Computed values

monoclinic Cl₄NbOTl (C2, monoclinic) by r²SCAN + spin-orbit coupling → r2SCAN gap with the coupling 1.98 eV
monoclinic CuLaTe₂ (P2/m, monoclinic) by r²SCAN + spin-orbit coupling → r2SCAN gap with the coupling 0.55 eV
monoclinic InNaP₂S₇ (C2, monoclinic) by r²SCAN + spin-orbit coupling → r2SCAN gap with the coupling 2.34 eV
monoclinic O₉P₃Sb (Cc, monoclinic) by r²SCAN + spin-orbit coupling → r2SCAN gap with the coupling 5.09 eV
orthorhombic copper germanium sulphide (Fdd2, orthorhombic) by r²SCAN + spin-orbit coupling → r2SCAN gap with the coupling 0.25 eV [lab value: Cu2GeS3 (Cc): band gap 1.59 eV (exciton photoluminescence)]
triclinic C₄H₆O₂S₂ (P-1, triclinic) by r²SCAN + spin-orbit coupling → r2SCAN gap with the coupling 2.71 eV
tetragonal C₁₂H₈CdN₂O₄S (P-42₁m, tetragonal) by r²SCAN + spin-orbit coupling → r2SCAN gap with the coupling 2.13 eV
NaHCl2 (R-3m) by r²SCAN + spin-orbit coupling → r2SCAN gap with the coupling 6.23 eV
triclinic C₁₂H₁₈Cl₄N₂OZn (P-1, triclinic) by r²SCAN + spin-orbit coupling → r2SCAN gap with the coupling 4.64 eV
rhombohedral Ag₃Bi₂K₃ (R-3m, rhombohedral) by r²SCAN + spin-orbit coupling → r2SCAN gap with the coupling 0.93 eV
Ba2TeS4 (P21/m) by r²SCAN + spin-orbit coupling → r2SCAN gap with the coupling 1.73 eV
monoclinic sodium yttrium double sulfate (P2₁/m, monoclinic) by r²SCAN + spin-orbit coupling → r2SCAN gap with the coupling 6.12 eV
orthorhombic CuS₃ScSn (Pnma, orthorhombic) by r²SCAN + spin-orbit coupling → r2SCAN gap with the coupling 1.65 eV
triclinic CaMg₃O₁₀Si₃ (P-1, triclinic) by r²SCAN + spin-orbit coupling → r2SCAN gap with the coupling 4.34 eV
rhombohedral BrGeLaZn (R-3m, rhombohedral) by r²SCAN + spin-orbit coupling → r2SCAN gap with the coupling 0.63 eV
MgNb2O6 (P21/c) by r²SCAN + spin-orbit coupling → r2SCAN gap with the coupling 3.45 eV [lab value: MgNb2O6 (Pbcn): optical gap 4.2 eV (single crystal, 15 K, optical absorption edge)]